Task: estimate the hybrid DFT (HSE06) result for CdCl$_2$ (cadmium chloride) (R-3m, no. 166) (geometry optimized at the r²SCAN+rVV10 level).
Answer: computed minimum direct band gap 5.13 eV
Measurements on it find a band gap of 6.4 eV (single crystal, near-normal-incidence reflectance).

Task: estimate the r2SCAN, Reuss's bound, as under hydrostatic pressure result for Li$_2$B$_4$O$_7$ (LTB) (I4$_1$cd, no. 110).
Answer: bulk modulus 40 GPa

Q: What does r2SCAN+rVV10 give for RbBiGeS$_4$ (P2$_1$/c, no. 14)?
A: The computed minimum direct band gap is 2.21 eV.

Task: estimate the r2SCAN0 result for B2 rhodium aluminide.
Answer: mean atomic volume 12.9 A^3/atom

Q: What does BEEF-vdW give for rock-salt calcium telluride (Fm-3m, no. 225)?
A: The formation enthalpy is -1.68 eV per atom.
When it is measured, the formation enthalpy is -65 kcal/mol (NaCl type, 298 K).

Task: estimate the r2SCAN+rVV10 result for CsYTe3O8 (R-3).
Answer: computed minimum direct band gap 3.85 eV

Task: estimate the DFT (PBE) result for SrCd$_2$Sb$_2$ (P-3m1, no. 164).
Answer: lattice constant a 4.792 Å and lattice parameter c 7.894 Å
When it is measured, a = 4.709, c = 7.822 Å (diffraction).

Task: estimate the DFT (r2SCAN) result for C14 GdRu$_2$.
Answer: magnetization M 2.08 μB per atom
Measurements on it find a saturation moment per atom of 2.1 μB (MgZn2 type, 0 K).

Q: What does hybrid DFT (HSE06) give for ε-tellurium tetraiodide?
A: The computed minimum direct band gap is 2.74 eV.

Q: What does B3LYP give for O'3-sodium nickel oxide?
A: The c$_{33}$ is 212 GPa, the c$_{44}$ is 64.3 GPa and the c$_{66}$ is 92.4 GPa.

Q: What does HSEsol give for Ti$_2$Ag (I4/mmm, no. 139)?
A: The mean atomic volume is 16.6 A^3/atom.

Task: estimate the HSE06+D3 result for rock-salt strontium selenide.
Answer: transverse optical phonon frequency at the Γ point 149 cm⁻¹
In the lab, it shows a zone-centre TO phonon of 141 cm⁻¹.

Q: What does LC-ωPBE give for Ba$_5$In$_4$Te$_4$S$_7$ (Imm2, no. 44) (geometry optimized at the r²SCAN+rVV10 level)?
A: The computed electronic band gap is 6.60 eV.
When Ba5In4Te4S7 (Imm2) is measured, the band gap is 2.13 eV (optical absorption edge).

Task: estimate the DFT (PBE) result for KTaO3 (Pm-3m).
Answer: longitudinal wave velocity v$_l$ 7.18 km s⁻¹, shear sound velocity 4.24 km s⁻¹ and Debye characteristic temperature 590 K
In the lab, it shows a Debye temperature of 594 K (cubic perovskite, from elastic constants).

Task: estimate the hybrid DFT (HSE06) result for Pt (platinum) (Fm-3m, no. 225).
Answer: magnetization M 0.53 μB per atom

Task: estimate the PBE0 result for olivine LFP (structure optimized with r2SCAN+U).
Answer: computed minimum direct band gap 4.98 eV